Calculated properties

With r2SCAN+U, we obtain for a neutral oxygen monovacancy in monoclinic MgMnSi2O6 (C2/c) (O-rich limit) a defect formation enthalpy ΔHf of 5.97 eV.
With RPBE, we obtain for a (130) slab of orthorhombic Ta4AlC2 (Cmcm) a RPBE adsorption energy of H of -0.98 eV.
As measured, Sb2Se3 (orthorhombic, Pbnm setting, Pnma) has an ionisation energy of 5.13 eV ((100) face, XPS valence band edge and secondary electron cut-off). With r2SCAN+D4, we obtain for a (01-15) slab of rhombohedral antimony triselenide an ionization potential (IP) of 4.55 eV.
With HSE06 hybrid DFT, we obtain for Cs3(SeH)Se (P21/c) a calculated smallest direct band-gap energy Eg,dir of 2.51 eV and a calculated band-gap energy (incl. SOC) of 2.46 eV.
Calculations on a neutral carbon monovacancy in rhombohedral UHfNb2C4 (R3m) with r2SCAN meta-GGA yield a vacancy-induced change in total magnetic moment of 0.14 Bohr magnetons.
With HSEsol, we obtain for MgSc16Ge7Se32 (P-43m) a ρ_calc of 4.48 g/cm3 and a formation energy with respect to competing phases of 83 meV atom⁻¹.
Calculations on BaPd3Cu2 (P6/mmm) with r2SCAN+rVV10 yield a G of 48 GPa and an elastic modulus (E) of 127 GPa.
Calculations on a (011) slab of orthorhombic Bi3NbO7 (C2221) with r2SCAN meta-GGA yield a specific surface energy of 0.58 J m⁻².